DFT results

zinc-blende CdS (space group F-43m), -1% biaxial strain in the (001) plane by PBE → computed electronic band gap 1.0 eV [experimental value: unstrained CdS (sphalerite, F-43m): band gap 2.4 eV]
CaPb3I8, sheet, +0.75% biaxial strain in its plane by PBE+D3(BJ) → computed electronic band gap 2.7 eV
BaSrW2O8 (space group I-4, #82), (001)-plane biaxial strain: +2.25% by LDA → computed electronic band gap 4.3 eV
ZrMoCu6 (space group Pmm2) by PBEsol → computed electronic band gap 0.0 eV
γ-CuI (space group F-43m, #216), -2.25% biaxial (111) strain at constant perpendicular cell length by PBE0 → computed electronic band gap 3.0 eV [experimental value: unstrained CuI (sphalerite, F-43m): band gap 2.95 eV (298 K, direct)]
Nb6Zn7 (space group R-3m, #166), (0001)-plane biaxial strain: -4.5% by PBE+SOC → computed electronic band gap 0.0 eV
BaCaTi2O6 (space group Fm-3m, #225) by PBE0 → computed electronic band gap 4.0 eV
AlB2P3 (space group P3m1, #156), uniaxial strain ∥ [0001]: -1% by PW91 → computed electronic band gap 0.3 eV
CdSb-type ZnSb, uniaxial [100] strain of +2%, laterally clamped by HSE06 → computed electronic band gap 0.6 eV [experimental value: unstrained ZnSb (Pbca): band gap 0.5 eV]
ZrHfSi2 (space group Pmmm) by r2SCAN → computed electronic band gap 0.0 eV
TiSn3O8 (space group Immm) by HSE06 → computed electronic band gap 3.4 eV
SnC (space group Pnnm) by rSCAN → computed electronic band gap 0.0 eV